Calculated properties

Within BLYP, CuCoW (space group P3_112) is found to have a ΔE_f of 0.22 eV/atom.

Measurements on NbN (phase not stated) find a formation enthalpy of -236.4 kJ/mol, or -1.225 eV/atom (298.15 K). niobium nitride (NbN) (space group P6_3mc) was studied in PBE (remark: doubtful: it includes the strain energy of another functional's geometry), where its ΔE_f equals -0.75 eV/atom.

ScInN2 (space group P3m1) was studied in BLYP, where its ΔE_f equals -1.01 eV/atom.

Al2NiNb (space group I-4m2) was studied in PBEsol, where its ΔE_f equals -0.27 eV/atom.

BaCaHg2O4 (space group P4/mmm) was studied in MACE-MPA-0 (machine-learned potential), where its ΔE_f equals -1.52 eV/atom.

Within PBEsol, NaK3Se2O6 (space group P-3) is found to have a ΔE_f of -1.50 eV/atom.

Within PET-OMat-S (machine-learned potential), ZnLaPt2 (space group P4/mmm) is found to have a ΔE_f of -0.72 eV/atom.

Within PET-OMat-S (machine-learned potential), an ultrathin sheet of PtWSe4 is found to have a ΔE_f of -0.21 eV/atom.

Within r2SCAN, Ir6TiBaSi4 (space group P6/mmm) (remark: doubtful: it includes the strain energy of another functional's geometry) is found to have a ΔE_f of -0.54 eV/atom.

aluminum tantalate (AlTaO4) (space group I4_1md) was studied in WC (remark: doubtful: it includes the strain energy of another functional's geometry), where its ΔE_f equals -2.94 eV/atom.

Within MACE-MPA-0 (machine-learned potential), CuNiPtMo9 (space group P4mm) is found to have a ΔE_f of 0.06 eV/atom.

Within PET-OMAD-S+D3(BJ) (machine-learned potential), VYN2Br2 (space group R3m) is found to have a ΔE_f of -1.35 eV/atom.

SnTiMn2O6 (space group R3) was studied in r2SCAN (remark: doubtful: it includes the strain energy of another functional's geometry), where its ΔE_f equals -2.35 eV/atom.

AlGa7P6Sb2 (space group Pm) was studied in PBEsol, where its ΔE_f equals -0.28 eV/atom.

SnSSe (space group C2/m) was studied in PBEsol+D3 (remark: doubtful: it includes the strain energy of another functional's geometry), where its ΔE_f equals -0.45 eV/atom.

Within PBE, Pu2C3-type lutetium sesquicarbide (remark: doubtful: it includes the strain energy of another functional's geometry) is found to have a ΔE_f of -0.31 eV/atom.

ZrSiGeC (space group R3m) was studied in PBE, where its ΔE_f equals -0.02 eV/atom.

Within r2SCAN+SOC, HgCdSeTe (space group Pmm2) (remark: doubtful: it includes the strain energy of another functional's geometry) is found to have a ΔE_f of -0.43 eV/atom.

Cd2Sn2AsP3 (space group Pc) was studied in r2SCAN, where its ΔE_f equals -0.15 eV/atom.

Within PET-OMAD-S (machine-learned potential), NbBiSe2Te2 (space group P-6m2) (remark: doubtful: it includes the strain energy of another functional's geometry) is found to have a ΔE_f of -0.36 eV/atom.

Within SevenNet-l3i5 (machine-learned potential), GaIn3O6 (space group R32) (R32-type order, 38% pairs of dissimilar atoms) is found to have a ΔE_f of -1.61 eV/atom.

ZnSnO2 (space group P2_1/m) was studied in PBE+D3(BJ), where its ΔE_f equals -1.22 eV/atom.

In the lab, GaN (P63mc) shows a formation enthalpy of -130 kJ/mol, or -0.67 eV per atom (a quantity whose measured values have been debated). Within PBEsol, zinc-blende gallium nitride is found to have a ΔE_f of -0.60 eV/atom.

Within LDA, Ga3ScC3 (space group P-6m2) is found to have a ΔE_f of 0.63 eV/atom.

Mg3CdSSe3 (space group R3m) was studied in PET-OMAD-S+D3(BJ) (machine-learned potential), where its ΔE_f equals -1.07 eV/atom.

NaKP2O6 (space group R3) was studied in PBE, where its ΔE_f equals -1.87 eV/atom.

Within LDA, TiSSe (space group P3m1) is found to have a ΔE_f of -1.29 eV/atom.

Within PET-OMAD-S (machine-learned potential), InAgNa2P2 (space group P-4m2) is found to have a ΔE_f of -0.25 eV/atom.

L11 PtAg (space group R-3m) was studied in PBE (remark: doubtful: it includes the strain energy of another functional's geometry), where its ΔE_f equals -0.02 eV/atom.

Within LDA, SiIn (space group I-4m2) (remark: doubtful: it includes the strain energy of another functional's geometry) is found to have a ΔE_f of 0.36 eV/atom.

Within SevenNet-l3i5 (machine-learned potential), AlZrN2 (space group P-3m1) is found to have a ΔE_f of -1.02 eV/atom.

C3Si (space group P-4m2) was studied in PBEsol, where its ΔE_f equals 0.41 eV/atom.